Computed values

* K2Ti(OH)6 (R-3): DFT (r2SCAN) (remark: without LO-TO splitting) highest phonon wavenumber at q = 0 (without LO–TO splitting) 3502 cm-1
* Na5Zr2F13 (C2/m): DFT (r2SCAN) (remark: without LO-TO splitting) highest phonon wavenumber at q = 0 (without LO–TO splitting) 575 cm-1
* NaTcSiO6 (F-43m): DFT (r2SCAN) (remark: without LO-TO splitting) highest phonon wavenumber at q = 0 (without LO–TO splitting) 978 cm-1
* CsBi2ClF6 (P-3m1): r2SCAN+rVV10 (remark: without LO-TO splitting) highest phonon wavenumber at q = 0 (without LO–TO splitting) 499 cm-1
* CaPb3Br8 (Pm-3m): r2SCAN+rVV10 (remark: without LO-TO splitting) highest phonon wavenumber at q = 0 (without LO–TO splitting) 142 cm-1
* Te3SeO8 (P2_1): r2SCAN+rVV10 (remark: without LO-TO splitting) highest phonon wavenumber at q = 0 (without LO–TO splitting) 889 cm-1
* BaPbZr2O6 (R3): hybrid DFT (HSE06) (remark: without LO-TO splitting) highest phonon wavenumber at q = 0 (without LO–TO splitting) 806 cm-1
* orthorhombic lanthanum orthoborate: DFT (r2SCAN) (remark: without LO-TO splitting) highest phonon wavenumber at q = 0 (without LO–TO splitting) 1377 cm-1
* NaMgBO3 (C2/m): DFT (r2SCAN) (remark: without LO-TO splitting) highest phonon wavenumber at q = 0 (without LO–TO splitting) 1270 cm-1
* TaOCl2 (C2/m): DFT (r2SCAN) (remark: without LO-TO splitting) highest phonon wavenumber at q = 0 (without LO–TO splitting) 444 cm-1
* Sr3As11P3 (P21): r2SCAN+rVV10 (remark: without LO-TO splitting) highest phonon wavenumber at q = 0 (without LO–TO splitting) 359 cm-1
* NaAs4O6Br (P-31m): r2SCAN+rVV10 (remark: without LO-TO splitting) highest phonon wavenumber at q = 0 (without LO–TO splitting) 781 cm-1
* Bi2HgO4 (C2/m): r2SCAN+D4 (remark: without LO-TO splitting) highest phonon wavenumber at q = 0 (without LO–TO splitting) 591 cm-1
* KBiHgSe3 (Cmcm): r2SCAN+rVV10 (remark: without LO-TO splitting) highest phonon wavenumber at q = 0 (without LO–TO splitting) 183 cm-1
* LiCuZrS3 (P2_1/m): r2SCAN+rVV10 (remark: without LO-TO splitting) highest phonon wavenumber at q = 0 (without LO–TO splitting) 363 cm-1
* K2(BF4)F (P2_1/c): r2SCAN+rVV10 (remark: without LO-TO splitting) highest phonon wavenumber at q = 0 (without LO–TO splitting) 1122 cm-1
* HgZn3S4 (I-42m): DFT (r2SCAN) (remark: without LO-TO splitting) highest phonon wavenumber at q = 0 (without LO–TO splitting) 331 cm-1
* orthorhombic yttrium orthocobaltite: DFT (r2SCAN) (remark: without LO-TO splitting) highest phonon wavenumber at q = 0 (without LO–TO splitting) 652 cm-1
* NaBeP (C2/m): hybrid DFT (HSE06) (remark: without LO-TO splitting) highest phonon wavenumber at q = 0 (without LO–TO splitting) 749 cm-1
* RbBaBr3 (R3c): r2SCAN+rVV10 (remark: without LO-TO splitting) highest phonon wavenumber at q = 0 (without LO–TO splitting) 136 cm-1
* WOI3 (Immm): r2SCAN+rVV10 (remark: without LO-TO splitting) highest phonon wavenumber at q = 0 (without LO–TO splitting) 512 cm-1
* RbB5C (Pm): DFT (r2SCAN) (remark: without LO-TO splitting) highest phonon wavenumber at q = 0 (without LO–TO splitting) 1185 cm-1
* tin dithiocyanate (Sn(SCN)2) (P-1): r2SCAN+rVV10 (remark: without LO-TO splitting) highest phonon wavenumber at q = 0 (without LO–TO splitting) 2146 cm-1
* K2NaVO4 (P2_1/m): DFT (r2SCAN) (remark: without LO-TO splitting) highest phonon wavenumber at q = 0 (without LO–TO splitting) 864 cm-1
* MgZrCl6 (Fm-3m): DFT (r2SCAN) (remark: without LO-TO splitting) highest phonon wavenumber at q = 0 (without LO–TO splitting) 367 cm-1
* defect chalcopyrite mercury gallium telluride (I-4): r2SCAN+rVV10 (remark: without LO-TO splitting) highest phonon wavenumber at q = 0 (without LO–TO splitting) 219 cm-1
* RbLiHfTe3 (P2_1/m): DFT (r2SCAN) (remark: without LO-TO splitting) highest phonon wavenumber at q = 0 (without LO–TO splitting) 361 cm-1
* diindium trisulfide (In2S3) (Ia-3): r2SCAN+rVV10 (remark: without LO-TO splitting) highest phonon wavenumber at q = 0 (without LO–TO splitting) 344 cm-1; vs experiment: In2S3 (tetragonal defect spinel, I41/amd): highest zone-centre phonon = 367 cm⁻¹ (Raman scattering)
* TaCN3 (R-3c): hybrid DFT (HSE06) (remark: without LO-TO splitting) highest phonon wavenumber at q = 0 (without LO–TO splitting) 1280 cm-1
* NaTl2ScF6 (Fm-3m): r2SCAN+rVV10 (remark: without LO-TO splitting) highest phonon wavenumber at q = 0 (without LO–TO splitting) 519 cm-1
* Li2MgBr4 (Pc): DFT (r2SCAN) (remark: without LO-TO splitting) highest phonon wavenumber at q = 0 (without LO–TO splitting) 336 cm-1
* Pb3Br4Cl10 (C2/m): r2SCAN+rVV10 (remark: without LO-TO splitting) highest phonon wavenumber at q = 0 (without LO–TO splitting) 311 cm-1